- ordered AlP0.4As0.6 (Imm2, #44), constrained to the Ga5P2As3 lattice: DFT (r2SCAN) hole mass (harmonic mean over directions) 0.356 m_e
- ordered SrHf0.5Ti0.5O3 (Amm2, #38), -3% equibiaxial strain in (001): revPBE (remark: doubtful) hole mass (harmonic mean over directions) 1.389 m_e
- ordered InGa0.5Al0.5O3 (P-6m2, #187), at 4 GPa: DFT (r2SCAN) hole mass (harmonic mean over directions) 1.898 m_e
- ordered SrSn0.5Ge0.5F4 (P4mm, #99): vdW-DF-C09 (remark: doubtful) hole mass (harmonic mean over directions) 5.834 m_e
- MgCd2HgS4 (P3m1): DFT (r2SCAN) hole mass (harmonic mean over directions) 0.371 m_e
- Li2Sn2O5 (Ccc2, #37), +1% axial strain in the [010] direction: DFT (PBEsol) (remark: doubtful) hole mass (harmonic mean over directions) 3.314 m_e
- SnSi5C6 (P3m1, #156), +1.5% axial strain in the [11-20] direction: DFT (PBE) hole mass (harmonic mean over directions) 0.619 m_e
- carobbiite (potassium fluoride), at 12 GPa: MS2 (remark: doubtful) hole mass (harmonic mean over directions) 2.568 m_e
- ordered AlP0.6As0.4 (R3m, #160): DFT (LDA) hole mass (harmonic mean over directions) 0.302 m_e
- HfZrS4 (P-3m1), -2.4% uniaxial strain along [1-100], other dimensions held: GLLB-SC hole mass (harmonic mean over directions) 0.666 m_e
- YSc2AlN4 (I-4m2, #119), +1.5% equibiaxial strain in (001): revPBE hole mass (harmonic mean over directions) 0.390 m_e
- Ba3Ti2SnO9 (Cmmm), -1.2% uniaxial strain along [100]: DFT (PBE) (remark: doubtful) hole mass (harmonic mean over directions) 1.202 m_e
- KSbO3 (R-3): DFT (r2SCAN) (remark: doubtful) hole mass (harmonic mean over directions) 4.073 m_e
- bismuth niobate (Cmmm, #65): DFT (PBE) hole mass (harmonic mean over directions) 0.383 m_e
- SnGe4STe4 (R3m): DFT (PBE) hole mass (harmonic mean over directions) 0.227 m_e
- α-germanium monosulfide, +2% axial strain in the [001] direction: DFT (LDA) hole mass (harmonic mean over directions) 0.357 m_e [experimental value: unstrained GeS (orthorhombic layered, Pnma): hole mass 2.44 m_e (along c, 77 K, ARPES)]